Cr$_2$CuSe$_4$ (space group No. 227) by DFT-r2SCAN → shear modulus of elasticity 31 GPa, Young's modulus 82 GPa
RuTa$_8$ (space group No. 139) by r²SCAN+rVV10 → magnetic moment per atom 0.00 Bohr magnetons per atom
Mn$_3$Ta$_2$Si (space group No. 194) by DFT-r2SCAN → crystal density 11.39 g/cc, energy relative to competing phases -14 meV/atom, cohesive energy 5.37 eV per atom, density of states at the Fermi energy 0.74 per eV per atom
GdNa$_3$I$_6$ (space group No. 14) by r²SCAN+rVV10 → formation energy -1.50 eV per atom
CuYBaTe$_3$ (space group No. 63) by r²SCAN+rVV10 → electron DOS mass 0.58 m_e, DOS effective mass m$_d$* for holes 0.54 m_e, minimum energy separation to the next conduction band for states near the CBM 0.39 eV, lightest principal electron mass 0.29 m_e, maximum directional electron effective mass 0.84 m_e, magnitude of the exchange splitting of the conduction band edge 0.00 eV
AlMn$_3$ (space group No. 225) by DFT-r2SCAN (remark: the magnetic order is undecided) → highest magnetic moment on any atom 3.74 Bohr magnetons, net magnetization 0.74 T, spin polarization ratio at the Fermi energy (absolute value) 8 %, ferromagnetic stabilization energy relative to the lowest competing magnetic order -128 meV per magnetic atom
W$_2$V$_3$O$_{12}$ (space group No. 60) by DFT-r2SCAN → compression modulus 90 GPa
Al$_4$Au$_3$Ho$_2$Si$_2$ (space group No. 65) by DFT-r2SCAN → average formation energy E$_f$ for a vacancy set 1.76 eV
Mn$_5$O$_8$ (space group No. 12) by r²SCAN+U → shear modulus of elasticity 60 GPa, Young's modulus 161 GPa
ordered In$_{0.125}$Ga$_{0.875}$Sb (space group No. 216) by derived from HSE06, and from the study of doping limits (r²SCAN+rVV10, against HSE06's band edges) → separation of the n-type and p-type Fermi-level pinning energies 1.66 eV
SrYGa3O7 (space group Cmm2) by DFT-r2SCAN → crystal density 5.01 g/cc, energy relative to competing phases 30 meV/atom, cohesive energy 5.53 eV per atom
Ca$_7$MgZr$_8$B$_{16}$O$_{48}$ (space group No. 148) by PBE0 → calculated band gap 7.07 eV
Ag2HgGeTe2Se2 (space group C2) by r²SCAN+rVV10 (remark: with most of the surface rearranged) → equilibrium morphology flatness 1.12, percentage area of the main crystallographic form in the equilibrium habit 27 %, Wulff-averaged surface energy 0.374 J m⁻²
black dioptase (copper metasilicate) by DFT-r2SCAN → crystal density 2.98 g/cc, energy relative to competing phases 50 meV/atom, cohesive energy 5.49 eV per atom
Mg4TeSe3 (space group Pmn21) by DFT-HSE06 → calculated band gap 3.49 eV
BeHgS$_2$ (space group No. 122) by an optimally tuned hybrid (PBE-based, with a spin-orbit correction) → calculated smallest vertical gap minus fundamental gap at the optimally tuned hybrid level 0.00 eV
RaCu2GeS4 (space group P3121) by DFT-r2SCAN (remark: no self-trapped carrier was found) → self-trapped hole (STH) binding energy 0.00 eV
AlGeO3 (space group P-31m) by r²SCAN, from the elastic constants → polycrystalline P-wave velocity V$_P$ 7.69 km/s, S-wave velocity V$_S$ of the polycrystalline aggregate 4.28 km/s, elastic Debye temperature 608 K
Hf2CoAl8 (space group P4/mmm) by DFT-r2SCAN → transport spin polarization (negative if minority spins dominate) 0.00 %, minimum plasma frequency over all directions 2.25 eV, plasma frequency maximized over polarization directions 5.23 eV, resistivity × mean free path (ρλ) 17.0 10⁻¹⁶ Ω m², (ρλ)_min (best transport axis) 12.7 10⁻¹⁶ Ω m², resistivity–mean free path product along the least favorable axis 51.1 10⁻¹⁶ Ω m²
IrZrSi (space group No. 62), (010) surface, slab: large by BEEF-vdW, on RPBE's structures → BEEF-vdW hydrogen adsorption energy E$_{ads}$ -0.77 eV
L21 GaPd$_2$Sc, (110) surface by learned potential, on a structure that it relaxed and DFT didn't → MLIP adsorption energy of C (MLIP-relaxed structure, no DFT relaxation) 2.53 eV
Co$_3$Er$_2$Si$_5$ (space group No. 15) by DFT-r2SCAN (remark: 4f moments left out; the magnetic order is undecided) → highest magnetic moment on any atom 0.56 Bohr magnetons, net magnetization 0.05 T, spin polarization ratio at the Fermi energy (absolute value) 2 %
Ti6Re5Ir (space group Immm) by DFT-r2SCAN → crystal density 13.09 g/cc, energy relative to competing phases 18 meV/atom, cohesive energy 6.66 eV per atom, density of states at the Fermi energy 0.57 per eV per atom
calcite lutetium borate, (10$\bar{1}$4) surface by r²SCAN+rVV10 → ionization potential 6.54 eV
SnTe (space group Cmcm) by optB86b-vdW → average volume per atom 31.6 Å3/atom [observed: SnTe (Fm-3m): volume 31.45 Å³/atom (diffraction)]
ScO$_2$ (scandium dioxide) (space group No. 12) by DFT-r2SCAN → magnetic moment per atom 0.00 Bohr magnetons per atom
W3Mn3C (space group Fd-3m) by DFT-r2SCAN → shear modulus of elasticity 143 GPa, Young's modulus 349 GPa
o'-diphosphorus pentoxide (space group No. 62) by an optimally tuned hybrid (PBE-based) → calculated smallest vertical gap minus fundamental gap at the optimally tuned hybrid level 0.00 eV, short-range HFX fraction α$_{SR}$ (tuned) 38.3 %, position variance ⟨r²⟩ − ⟨r⟩² of the tuning Wannier function 0.93 Å²
BaTeO$_3$ (barium tellurite) (space group No. 11) by HSEsol → calculated band gap 3.73 eV [observed: band gap 3.7 eV (powder, diffuse reflectance)]
LaGe (lanthanum monogermanide) (space group No. 63), (021) surface by DFT-r2SCAN (remark: on (021), N next to La, H to Ge and La) → kinetic barrier to dissociation of surface-bound NH$_3$ with the r2SCAN meta-GGA 0.72 eV, r2SCAN dissociative adsorption energy of NH$_3$ (adjacent fragments) -0.89 eV, E$_{TS}$(NH$_3$ dissociation, r²SCAN) -0.064 eV
IrCr$_2$ (space group No. 227), (311) surface, no spin by DFT-r2SCAN → work function φ 4.62 eV
SnPdY (space group No. 62), (101) surface by RPBE → adsorption energy of atomic hydrogen at the GGA-RPBE level -0.39 eV